Calculated properties

Q: What does GFN1-xTB (tight binding) give for ordered Ge0.8Si0.2 (#74) (biaxial ε∥ = +3%, (001) plane)?
A: The cell volume per atom is 24.5 Å³ per atom.

Q: What does PBE give for LuNiCd3 (Pm-3m)?
A: The calculated lowest unoccupied minus highest occupied band energy on the Brillouin-zone sampling grid (can exceed the band gap, 0 if smaller than 0.1 eV) is 0.00 eV.

Task: estimate the PBEsol result for MnRuP2 (#187) (3 GPa).
Answer: a-axis lattice constant 3.289 Å, c-axis lattice parameter 10.81 Å, ρ 7.146 g/cm³, ⟨dNN⟩ 2.309 Å and ⟨dNN⟩ (Ru site, 6-fold coordination) 2.376 Å

Q: What does PET-OMAD-S (machine-learned potential) give for wurtzite InAs (#186) (under biaxial strain of +3% in the (0001) plane, other dimensions fixed) (remark: without LO-TO splitting)?
A: The highest Γ-point phonon frequency is 192 cm^-1.
In experiments on InAs (P63mc), the highest zone-centre phonon is 217.2 cm⁻¹ (nanostructure, 78 K, Raman scattering).

Q: What does PBE give for Cd3Sn3SSe5 (#156)?
A: The formation energy is -0.41 eV/atom.

Q: What does rev-vdW-DF2 give for Ga2B2N3P (Pmm2) (remark: doubtful)?
A: The unit cell dimension b is 6.676 Å.

Q: What does PBEsol give for Ba2ZrTiO6 (#99) (biaxial ε∥ = -3%, (110) plane) (remark: without LO-TO splitting)?
A: The highest Γ-point phonon frequency is 805 cm^-1.

Task: estimate the PBE+D3(BJ) result for In3P2As (#119).
Answer: ΘD (elastic) 271.0 K

Task: estimate the vdW-DF result for TaMo3S8 (#44) (+1% [001] uniaxial strain) (remark: doubtful).
Answer: mean density of states in a window of roughly ±0.4 eV centred on EF 0.239 states/eV per atom

Q: What does PBE give for MgO (#216) (in the unit cell of ZnO)?
A: The calculated E_gap is 3.67 eV.
Experimentally, unstrained MgO (phase not stated) has a band gap of 7.8 eV (bulk value, approximate).

Q: What does PBE give for ordered Sn0.5Ge0.25Si0.25 (#156) (1.5 GPa)?
A: The volumetric strain is -2.815 %.

Task: estimate the LDA result for LaAgO2 (#166) (-1% [0001] uniaxial strain).
Answer: calculated minimum vertical band gap 2.857 eV

Q: What does PBEsol give for KHgCl3 (#221) (2 GPa)?
A: The calculated E_gap is 0.00 eV.

Q: What does HSE06@PBE give for beta-Hg2MoO4 (+0.8% [001] uniaxial strain)?
A: The calculated minimum vertical band gap is 2.921 eV.

Q: What does PET-OMAD-S (machine-learned potential) give for KCuH3 (#140) (biaxial ε∥ = +1.5%, (001) plane)?
A: The min. optical phonon freq. at Γ (imag. as negative) is 93.10 cm^-1.

Task: estimate the PET-OMAD-S+D3(BJ) (machine-learned potential) result for ZnGa2S4 (Fd-3m).
Answer: relative total energy (I-4 phase taken as zero) 54.08 meV/atom

Task: estimate the PBEsol result for GeSi2O6 (#21) (biaxial ε∥ = +3%, (010) plane).
Answer: cell volume per atom 15.0 Å³ per atom

Q: What does PET-OMat-S+D3(BJ) (machine-learned potential) give for CsVBr3 (#194) (biaxial ε∥ = +1.5%, (0001) plane)?
A: The cell volume per atom is 32.3 Å³ per atom.
Experiment gives unstrained CsVBr3 (P63/mmc) a volume of 31.36 Å³/atom (diffraction).

Task: estimate the PBEsol result for C3Si (#156).
Answer: low-frequency dielectric constant 8.9

Q: What does r²SCAN give for TaVMoO8 (Cm) (-4.5% biaxial strain in the (100) plane)?
A: The a-axis lattice constant is 20.64 Å, the unit cell dimension b is 3.574 Å, the c-axis lattice parameter is 3.765 Å, the ρ is 5.450 g/cm³, the ⟨dNN⟩ is 1.779 Å and the minimum first-shell coordination distance d_min of Mo is 1.715 Å.

Q: What does SCC-DFTB (tight binding) give for 2H-Si?
A: The Hill shear modulus is 61.86 GPa, the Hill Young's modulus EH is 153.3 GPa, the C11 is 185.2 GPa, the C12 is 59.55 GPa and the C13 is 45.52 GPa.
When Si (Fd-3m) is measured, the shear modulus is 64.1 GPa. When Si (phase not stated) is measured, the Young's modulus is 160 GPa (membrane material).

Task: estimate the PET-OMat-S (machine-learned potential) result for ordered W0.375Mo0.625N (#164) ([1-100] axis strained by -3%, remaining dimensions unchanged).
Answer: strain energy 18.42 meV/atom and uniaxial tensile stress (negative in compression) -19.69 GPa

Task: estimate the r2SCAN+D3(BJ)-ATM result for ScSbTe3 (#12) (remark: doubtful: it includes the strain energy of another functional's geometry).
Answer: formation energy -0.67 eV/atom

Q: What does rigid-ion Morse (force field) give for Sr2TiSnO6 (#25) (7.5 GPa) (remark: doubtful)?
A: The cell volume per atom is 12.3 Å³ per atom.

Task: estimate the r²SCAN result for cubic perovskite MgZrO3.
Answer: cell volume per atom 13.6 Å³ per atom

Q: What does PBEsol give for HgMg3S2Se2 (Pmm2)?
A: The bulk modulus B is 53 GPa.

Task: estimate the GFN1-xTB (tight binding) result for Ru9Pt (P-6m2) (at 3 GPa).
Answer: cell volume per atom 14.3 Å³ per atom

Q: What does LDA give for HfPt3S8 (#12) (in the unit cell of HfPt3Se8)?
A: The calculated E_gap is 0.75 eV.

Q: What does PBEsol give for SrTiO3 (#99) (5 GPa) (remark: doubtful)?
A: The minimum first-shell coordination distance d_min of Sr is 2.726 Å and the largest Sr–ligand distance in the first coordination shell is 2.737 Å.

Q: What does PBE+U give for NaV4O8 (C2/m)?
A: The total magnetic moment per atom is 0.08 μB/atom.

Task: estimate the PBE result for La3ScAg4 (#229).
Answer: cell volume per atom 26.2 Å³ per atom

Task: estimate the MACE-MPA-0 (machine-learned potential) result for Hf4CoCu (#12).
Answer: bulk modulus B 118 GPa